Simulation summary

[r²SCAN] MgZn7Pd2O10 in Pmm2: bulk modulus B = 153 GPa
[r²SCAN] ZrCoSb in P-62m: bulk modulus B = 123 GPa; vs experimental value: ZrCoSb (F-43m): bulk modulus = 135 GPa
[r2SCAN+rVV10] trigonal PtBa3 in P-3m1, #164: bulk modulus B = 14 GPa
[r2SCAN+rVV10] monoclinic SnSr10RbSb9 in Cc, #9: bulk modulus B = 34 GPa
[r²SCAN] BaGa2Al2Se7 in Pmn21: bulk modulus B = 28 GPa
[r²SCAN] cubic AgMgP in P-43m, #215: bulk modulus B = 81 GPa
[r²SCAN] CsHgGaSe3 in C2/c: bulk modulus B = 27 GPa
[r²SCAN] CaCeN2 in I41/amd: bulk modulus B = 130 GPa
[r²SCAN] orthorhombic PdFe2 in Cmcm, #63: bulk modulus B = 173 GPa
[r²SCAN] Y3ScO6 in R-3: bulk modulus B = 156 GPa
[r²SCAN] orthorhombic BeMgLiBC2 in Pmma, #51: bulk modulus B = 145 GPa
[r²SCAN] InAlO3 in Pna21: bulk modulus B = 165 GPa
[r²SCAN] chalcopyrite zinc germanium phosphide: bulk modulus B = 84 GPa; vs experimental value: bulk modulus = 79 GPa (energy-dispersive x-ray diffraction in a diamond anvil cell)
[r2SCAN+U] perovskite CuSeO3 in Pnma: bulk modulus B = 62 GPa
[r2SCAN+rVV10] BiS2 in C2/m: bulk modulus B = 24 GPa; vs experimental value: BiS2 (monoclinic high-pressure phase, C2/m): bulk modulus = 35.5 GPa (powder XRD in diamond anvil cell)
[r²SCAN] orthorhombic tungsten monoboride (WB) in Cmcm, #63: bulk modulus B = 354 GPa; vs experimental value: WB (I41/amd): bulk modulus = 381 GPa (powder, radial X-ray diffraction in a diamond anvil cell to 36 GPa)
[PBEsol] hexagonal zirconium nitride (ZrN) in P6_3/mmc, #194: bulk modulus B = 265 GPa; vs experimental value: ZrN (Fm-3m): bulk modulus = 216 GPa (single crystal, from measured single-crystal elastic constants)
[r2SCAN+U] rhombohedral CuNaF2 in R-3m, #166: bulk modulus B = 41 GPa
[r²SCAN] monoclinic HgAg2P8 in P2_1/c, #14: bulk modulus B = 58 GPa
[r²SCAN] cubic Sn2Ag3Si3P6 in I-43m, #217: bulk modulus B = 76 GPa
[r2SCAN+rVV10] tetragonal Cd2MgAs2 in I4_1/acd, #142: bulk modulus B = 56 GPa
[r²SCAN] monoclinic SiPo2 in P2_1/c, #14: bulk modulus B = 17 GPa
[r²SCAN] CaRhAl4As2 in R-3m: bulk modulus B = 80 GPa
[r²SCAN] orthorhombic V2B3 in Cmcm, #63: bulk modulus B = 294 GPa
[r²SCAN] tetragonal Al3Be17Co4 in I-42m, #121: bulk modulus B = 159 GPa
[r2SCAN+D4] HgV2O6 in C2/m: bulk modulus B = 70 GPa
[r2SCAN+rVV10] ZnSiAs2 in Pna21: bulk modulus B = 79 GPa
[r2SCAN+rVV10] BeGeN2 in I-42d: bulk modulus B = 212 GPa
[r2SCAN+U] triclinic V7InO18 in P-1, #2: bulk modulus B = 37 GPa
[r2SCAN+rVV10] monoclinic W2LaTlO8 in C2/c, #15: bulk modulus B = 100 GPa
[r²SCAN] Lu2HgS4 in Fd-3m: bulk modulus B = 70 GPa
[r²SCAN] orthorhombic ReVTa in Imma, #74: bulk modulus B = 269 GPa